First-principles data

With r²SCAN, we obtain for YFeO3 in P63/mmc (+4.5% biaxial strain in the (0001) plane) (remark: not the ground state) a magnetization M of 1.00 μ_B/atom.

With LAK, we obtain for chromium(II) selenide in P6_3/mmc, hexagonal a magnetization M of 0.09 μ_B/atom.

Calculations on PdNi3 in R-3m, rhombohedral (ferromagnetic) with LAK yield a magnetization M of 0.71 μ_B/atom. Experimentally, Ni0.75Pd0.25 (alloy, Fm-3m) has a saturation moment per atom of 0.59 μB.

Calculations on Fe5Pt3 in Im-3m (on the lattice of Fe5Co3) with revTPSS yield a magnetization M of 1.89 μ_B/atom.

With LAK, we obtain for Ce2YScO6 in P3m1, trigonal a magnetization M of 0.20 μ_B/atom.

With r²SCAN, we obtain for antiperovskite Co3SnC (+2.4% (001) biaxial strain) a magnetization M of 0.60 μ_B/atom.

Calculations on Mn2CoAuSb2 in R3m, rhombohedral with GGA-PBE yield a magnetization M of 1.34 μ_B/atom.

With GGA-PBEsol, we obtain for Fe2AgCo in Cmmm, orthorhombic (with the lattice vectors of Fe2RhCo) a magnetization M of 1.71 μ_B/atom.

Calculations on FePt2Au in P4/mmm with WC (remark: not the ground state) yield a magnetization M of 0.99 μ_B/atom.

With GGA-PBE, we obtain for Mn3Ge in Pm-3m, cubic (with the lattice vectors of Ni3Ge) a magnetization M of 1.21 μ_B/atom. When unstrained Mn3Ge (D0_22, I4/mmm) is measured, the saturation moment per atom is 0.23 μB (298 K, composition Mn3.4Ge).

With RPBE, we obtain for VOTe in Pmn2_1, orthorhombic a magnetization M of 0.59 μ_B/atom.

Calculations on NiNbO2F2 in C2/c, monoclinic with PBE+U yield a magnetization M of 0.17 μ_B/atom.

Calculations on Co2NiAl in I4/mmm with revPBE yield a magnetization M of 0.76 μ_B/atom.

Calculations on molybdenum phosphide in F-43m, cubic with GGA-PBE yield a magnetization M of 0.46 μ_B/atom.

With GGA-PBEsol, we obtain for La2CoHfO6 in Fm-3m, cubic (remark: not the ground state; doubtful: the run may have ended in a false, metastable or unconverged electronic or spin state) a magnetization M of 0.29 μ_B/atom.

With vdW-DF-cx, we obtain for RuMnCoSi in F-43m, cubic a magnetization M of 1.00 μ_B/atom. As measured, RuMnCoSi (alloy, Fm-3m) has a saturation moment per atom of 0.98 μB (3 K, vibrating sample magnetometry).

With GGA-PBE, we obtain for FeIr2Ni4Ge in P4/mmm, tetragonal (-0.5% (100) biaxial strain) a magnetization M of 0.69 μ_B/atom.

With GGA-PBEsol, we obtain for CrNbVN3 in P-62c, hexagonal a magnetization M of 0.21 μ_B/atom.

With GGA-PBE, we obtain for Fe4GeSi3 in R3 a magnetization M of 0.47 μ_B/atom.

With GGA-PBE, we obtain for Ta3Ni3B in Fd-3m a magnetization M of 0.00 μ_B/atom.

Calculations on MgFe3Se4 in P-4m2, tetragonal (collinear AFM, moments changing sign from one (110) plane to the next) with LDA yield a magnetization M of 0.00 μ_B/atom.

With GGA-PBEsol, we obtain for Bi2FeAlO6 in R3, rhombohedral (-1% [0001] uniaxial strain) (remark: not the ground state) a magnetization M of 0.50 μ_B/atom.

Calculations on Fe2Co3Ag3 in P4mm, tetragonal with GGA-PBEsol yield a magnetization M of 1.29 μ_B/atom.

Calculations on Fe5Co3 in Im-3m (+3% biaxial strain in the (111) plane, other dimensions held) with GGA-PBEsol yield a magnetization M of 2.31 μ_B/atom.

With BLYP, we obtain for TiFeO3 in R3c (remark: not the ground state) a magnetization M of 0.80 μ_B/atom.

With rVV10, we obtain for iron(III) bromide in R-3, rhombohedral (+2.4% (0001) biaxial strain) a magnetization M of 0.00 μ_B/atom.

With LDA, we obtain for MnFeCo in P3m1 a magnetization M of 0.00 μ_B/atom.

With r²SCAN, we obtain for Li2NiMn3O8 in R-3m (-0.5% biaxial strain in the (0001) plane) (remark: not the ground state) a magnetization M of 0.79 μ_B/atom. When unstrained LiNi0.5Mn1.5O4 (alloy, spinel) is measured, the saturation moment per atom is 0.469 μB (4.2 K).

With PBE+D3(BJ), we obtain for Hf3V2Se8Te2 in P3m1, trigonal (-0.75% [1-100] uniaxial strain) a magnetization M of 0.15 μ_B/atom.

Calculations on chromium nitride in P6_3/mmc, hexagonal (with the lattice vectors of MoN) with GGA-PBE yield a magnetization M of 0.33 μ_B/atom.

With GGA-PBE, we obtain for ZrVN2 in P4/mmm, tetragonal (remark: doubtful) a magnetization M of 0.31 μ_B/atom.

With r²SCAN, we obtain for Mn8AgO13 in R-3, rhombohedral a magnetization M of 1.41 μ_B/atom.